Computed values

Hf2ZrC3 [P-3m1], Ta substituting for Zr, 1 in 4
functional: GGA-PBE
substitution energy: 0.16 eV

trigonal AlGa3P3Sb [P3m1]
functional: GGA-PBEsol
a: 3.957 Å
c-axis lattice parameter: 13.10 Å

WTaGe2Si2 [F222]
functional: WC
average DOS within approximately ±0.4 eV of the Fermi level: 0.366 states/eV per atom

Mg3Cd [Pm-3m], (111) surface, 10.2 Å film
functional: GGA-PBEsol
calculated band gap E_g: 0.00 eV

orthorhombic AlScB10N12 [Imm2]
functional: DFT-LDA
remark: doubtful
hole effective mass (harmonic mean over directions): 2.391 m_0

rhombohedral GaScN2 [R-3m], (10-10) surface plane, 4.5 Å thick film
functional: PET-OMat-S (machine-learned potential)
surface energy: 1.93 J/m²

Co2NiSi6 [I4/mmm]
functional: GGA-PBEsol
average DOS within approximately ±0.2 eV of the Fermi level: 0.254 states/eV per atom

rhombohedral MgGaAlO4 [R3m], Si(Al), 1 out of 4
functional: PW91
calculated maximum gap around the Fermi energy: 1.282 eV
calculated E_gap (HOMO-LUMO): 0.000 eV

TaNbP2 [Imm2], (100) surface, 10.0 Å film
functional: GGA-PBEsol
remark: doubtful: it includes the strain energy of another functional's geometry
surface energy: 2.99 J/m²

brucite-type CdH2O2, free-standing 2D crystal, 3 monolayers
functional: r2SCAN+rVV10
separation of the outermost nuclei along the surface normal: 13.33 Å
average interlayer spacing: 4.586 Å

M'-YTaO4 [P2/c], N substituting for O (3-fold site), 12.5% N
functional: PBE0
remark: doubtful
calculated maximum gap around the Fermi energy: 3.030 eV
experimental value: YTaO4 (P2/c): optical gap 5.1 eV (at an unstated temperature, from absorption and luminescence, on a powder)

monoclinic HfO2 [P2_1/c], Bi(Hf), 1 out of 8
functional: r²SCAN
net μ_spin per cell: 1 μB
largest on-site spin moment: 0.163 μB

monoclinic Bi5SbTe9 [Cm], free-standing 2D crystal, 2 monolayers
functional: r2SCAN+D3(BJ)
remark: doubtful
electron affinity χ: 4.30 eV

cubic Ti4LiNaO8 [F-43m]
functional: GGA-PBE
calculated band gap E_g: 0.00 eV

orthorhombic AlGa [Aem2], (100) surface plane, 13.7 Å thick film
functional: GGA-PBEsol
E_vac − E_F: 4.22 eV

PdSe2 [Pa-3], (001) surface, 12.2 Å film
functional: DFT-LDA
surface energy: 0.46 J/m²